## Ti2LaKO6 (P4/mmm, #123)
PBEsol results
calculated band gap: 1.80 eV

## SnCSiO6 (P2, #3)
LDA results
calculated band gap: 2.63 eV

## BaPbSn2O6 (P4/mmm)
HSE06@PBE results
calculated band gap: 2.93 eV

## Li2SrTa2Se7 (I4/mmm), on the lattice of Li2SrTa2S7
PBEsol results
calculated band gap: 0.00 eV

## ZrHfS2Se2 (P1, #1), P1 ordered phase, 67% dissimilar pairs
HSE06@PBE results
calculated band gap: 2.82 eV

## α-CsSO2F (Pnma, #62), -3% biaxial strain parallel to (001), zero out-of-plane strain
PBE0@PBE results
calculated band gap: 6.94 eV

## LiSb2NbO6 (P4mm, #99)
GW (G0W0@PBE) results
calculated band gap: 1.22 eV

## Cd3Hg2S3Se2 (R3m), -1.5% biaxial strain in the (0001) plane, other dimensions held
PBE results
calculated band gap: 0.00 eV

## ZrSiSe4 (Cmmm)
PBE results
calculated band gap: 0.00 eV

## Al4C2Ge (R3m, #160), pressurized to 4 GPa
revTPSS results
calculated band gap: 0.00 eV

## Ti3NaSe6 (P-3m1, #164)
r2SCAN+rVV10 results
calculated band gap: 0.00 eV

## Pb3CdO4 (P4mm, #99)
PBE+D3(BJ) results
calculated band gap: 1.40 eV

## 4H-ZnSe
GLLB-SC results
calculated band gap: 2.37 eV
lab value: ZnSe (F-43m): band gap 2.58 eV (298 K, direct)

## YLuAl2O6 (I-42m)
HSE06@PBE results
calculated band gap: 5.69 eV

## Sr2H2ClBr (P4mm), +6.75% shear strain between [110] and [001]
HSE06 results
calculated band gap: 4.95 eV

## Cr3Mn3Ge2 (P-6m2)
PBE results
calculated band gap: 0.00 eV

## Zn3CdSe4 (Amm2, #38)
HSE06@PBE results
calculated band gap: 2.03 eV
lab value: Zn3CdSe4 (alloy, F-43m): band gap 2.46 eV (film, 15 K, photoluminescence)

## Ni4Co4Si3Ge (Pm, #6), uniaxial [010] strain of -1%
PBEsol results
calculated band gap: 0.00 eV

## Zn4SbB3O10 (Cm, #8), with the lattice vectors of Cd4SbB3O10
PBE+D3 results
calculated band gap: 2.17 eV

## SnIn5 (R32, #155), (0001)-plane biaxial strain: -1%
LDA results
calculated band gap: 0.00 eV

## AlGaIn2P4 (P3m1, #156)
LAK results
calculated band gap: 1.46 eV
lab value: Al0.25Ga0.25In0.5P (alloy, F-43m): band gap 2.25 eV (disordered alloy, at direct-indirect crossover composition)

## FeNi3 (R-3m, #166)
PBEsol results
calculated band gap: 0.00 eV

## NiCo3Si8 (Cmmm, #65), uniaxial [010] strain of -1%
PBEsol results
calculated band gap: 0.00 eV

## orthorhombic Ba2SiO4 (Pnma), at 6 GPa
revPBE results
calculated band gap: 5.13 eV